[PET-MAD-S 1.6 (machine-learned potential)] ZnSiN2 (P3m1): Hill shear modulus = 104.0 GPa, VRH Young's modulus = 262.6 GPa, C11 = 334.8 GPa, C12 = 122.5 GPa, C13 = 85.20 GPa, C33 = 403.2 GPa
[DFT-LDA] stannite Cu2MnSnS4 (I-42m): density of states within about 0.2 eV of the Fermi energy = 0.297 states/eV per atom, degree of spin polarisation around EF = 20.47 %, largest on-site spin moment = 3.721 μB [measured: ordered moment = 4.28 μB (for Mn, at 2 K, by neutron diffraction, on a single crystal)]
[DFT (PBEsol)] RuCoNi (I4mm): density ρ = 10.66 g cm⁻³, mean nearest-neighbour distance = 2.478 Å, unit-cell edge length a = 2.552 Å, average distance from the Ru site to its 12 nearest neighbors = 2.536 Å
[WC] In3NSb2 (Immm): density of states within about 0.2 eV of the Fermi energy = 0.336 states/eV per atom
[HSE06@PBE] AlB2N3 (Cmc2_1), at 4 GPa: calculated energy gap = 5.81 eV
[CHGNet 0.3.0 (machine-learned potential)] ordered Ge0.2Si0.8C (Imm2), at 4 GPa: average volume per atom = 10.6 Å³ per atom
[MACE-MPA-0+D3(BJ) (machine-learned potential)] Al3B5N8 (Amm2): average volume per atom = 10.4 Å³ per atom
[DFT (PBEsol)] ordered NiGe0.5Si0.5 (Pmm2), +2.4% uniaxial strain along [001], other dimensions held: mean nearest-neighbour distance = 2.386 Å, shortest Ni–neighbor distance in the first coordination shell = 2.358 Å, longest center-to-vertex distance in the Ni coordination polyhedron = 2.725 Å
[MACE-MPA-0 (machine-learned potential)] HfZrN (Cmmm), at 4 GPa: average volume per atom = 15.6 Å³ per atom
[DFT (PBEsol)] IrMn (Pm-3m): magnetic moment = 1.96 Bohr magnetons per atom
[DFT (PBE)] thortveitite-type Zn2V2O7: average volume per atom = 13.1 Å³ per atom [measured: volume = 12.71 Å³/atom (diffraction)]
[WC] PdSi (Pmmn), at 1.5 GPa: density of states within about 0.2 eV of the Fermi energy = 0.242 states/eV per atom, mean Fermi velocity ⟨vF⟩ = 7.326 10⁵ m/s
[mBJ] SrFe2HfO6 (R3), +3% biaxial strain in the (0001) plane, other dimensions held: magnetic moment = 0.00 Bohr magnetons per atom
[DFT (r2SCAN)] InGaAl2AsSb3 (Pm), +1% uniaxial strain along [010]: average volume per atom = 29.0 Å³ per atom
[r2SCAN+rVV10] MgCdPb2O4 (I4mm): average volume per atom = 17.5 Å³ per atom
[DFT (r2SCAN)] BaSc2HfO6 (P4/mmm) (remark: doubtful): hole conductivity effective mass (directional harmonic mean) = 1.053 m₀
[RPBE] Lu2ScMg9 (P-3m1), on the lattice of Lu2ScTl9: density of states within about 0.4 eV of the Fermi energy = 0.854 states/eV per atom
[SevenNet-l3i5 (machine-learned potential)] ordered PtGe0.25Si0.75 (R3m) (remark: without LO-TO splitting): highest phonon wavenumber at q = 0 (without LO–TO splitting) = 329 cm⁻¹
[DFT (PBE)] matlockite (PbFCl), -3% biaxial strain in the (001) plane: average volume per atom = 20.8 Å³ per atom [measured: unstrained PbFCl (P4/nmm): volume = 20.32 Å³/atom (diffraction)]
[DFT (r2SCAN)] ordered Al1.5Ga0.5O3 (Cm), -1.5% biaxial strain in the (010) plane (remark: doubtful): hole conductivity effective mass (directional harmonic mean) = 3.942 m₀
[DFT (PBEsol)] Cr2WMoN4 (Pmm2), -1.5% biaxial strain in the (001) plane: unit-cell edge length a = 2.755 Å, unit cell dimension b = 5.340 Å, length of lattice vector c = 4.819 Å, density ρ = 10.30 g cm⁻³, mean nearest-neighbour distance = 2.068 Å, shortest N–neighbor distance in the first coordination shell = 2.058 Å
[rSCAN] FeS (P6_3/mmc), at 2 GPa (remark: doubtful): density of states within about 0.2 eV of the Fermi energy = 0.758 states/eV per atom, mean Fermi velocity ⟨vF⟩ = 3.138 10⁵ m/s
[DFT (PBE)] Y2ScNb (Pmm2): formation energy per atom = 0.27 eV atom⁻¹
[PBE+D3] L12 AuCu3 (Pm-3m): average volume per atom = 12.8 Å³ per atom [measured: volume = 13.08 Å³/atom (diffraction)]
[PET-MAD-S 1.6 (machine-learned potential)] KCuAgI3 (Pmm2): formation energy per atom = -0.83 eV atom⁻¹
[DFT (PBE)] Be3La2P4 (P-6m2): formation energy per atom = -0.69 eV atom⁻¹
[DFT-LDA] IrPtCo2Cu2 (P3m1), +1.5% uniaxial strain along [0001], other dimensions held: calculated energy gap = 0.00 eV
[DFT (PBE)] NaLiClI (R3m), at 1 GPa: relative volume change = -4.313 %
[DFT (PBE)] TaNbO5 (Pm), +3% uniaxial strain along [001]: hole conductivity effective mass (directional harmonic mean) = 2.038 m₀, total energy per atom referenced to zero strain = 3.109 meV/atom, σ (uniaxial, tension positive) = 2.953 GPa
[DFT (PBEsol)] CuAlNBr (I2_12_12_1), +0.8% biaxial strain in the (001) plane: longest center-to-vertex distance in the N coordination polyhedron = 1.918 Å, strain perpendicular to the (001) plane = -0.763 %
[DFT (PBE)] CrCo3C3 (P6_3/mmc): magnetic moment = 0.19 Bohr magnetons per atom
[rev-vdW-DF2] WZrSeTe3 (P3m1): average volume per atom = 26.5 Å³ per atom